DFT results

- orthorhombic tridymite (SiO₂) (C222₁), -2% biaxial strain in the (001) plane: PET-MAD-S 1.6 (machine-learned potential) average volume per atom 14 Å^3/atom [expt.: unstrained SiO2 (C2221): volume 15.08 Å³/atom (diffraction)]
- hcp Li, +3.6% biaxial strain in the (11-20) plane: MEAM (force field) average volume per atom 22 Å^3/atom [expt.: unstrained Li (P63/mmc): volume 21.34 Å³/atom (78 K, diffraction)]
- InBN₂ (P3m1): PW91 average volume per atom 11 Å^3/atom
- Cu₃CsS₂ (C2/m): DFT (PBEsol) average volume per atom 19 Å^3/atom